| crystal | space group | case | observed | theory | calculated lowest direct bandgap [eV] |
|---|---|---|---|---|---|
| SiO2 | - | (0001)-oriented slab, thickness ~9 Å, Se replacing the outermost O atoms | - | HSE06@PBE | 3.564 |
| Al2PSb | P3m1 | - | - | HSEsol | 0.949 |
| AgReO4 | #88 | (001) face, film 11.6 angstroms in thickness | - | BLYP | 2.433 |
| BiTaTe4 | #31 | (100) face, film 7.7 angstroms in thickness | - | HSE06 | 1.062 |
| hexagonal Y2O2S | #164 | (11-20) face, film 5.7 angstroms in thickness | - | PBE | 2.105 |
| 2H-MoTe2 | P63/mmc | - | smallest direct gap = 1.06 eV (spectroscopic ellipsometry) | HSE06@PBE | 1.523 |
| SrSnS3 | #62 | (010) face, film 3.9 angstroms in thickness | - | HSE06@PBE | 3.738 |
| β-Ga2O3 | #12 | (100) face, film 11.9 angstroms in thickness | bulk Ga2O3 (β, C2/m): smallest direct gap = 4.9 eV (ARPES) | HSE06@PBE | 3.952 |
| Y2ScAlO6 | #187 | (11-20) face, film 7.0 angstroms in thickness | - | HSE03 | 4.337 |
| CdTeMoO6 | #113 | - | band gap = 3.59 eV (tetragonal) | PBE+D3(BJ) | 3.204 |
| orthorhombic GeSe | - | 2D sheet, thickness of 3 layers | GeSe (Pnma): smallest direct gap = 1.52 eV (nanostructure, 4 layers, diffuse reflectance) | PBE0@PBE | 2.017 |
| diamond cubic Si | Fd-3m | (111) surface, 6.3 Å film, hydrogen-capped | bulk Si (Fd-3m): smallest direct gap = 3.3 eV (298 K) | HSE06@PBE | 2.722 |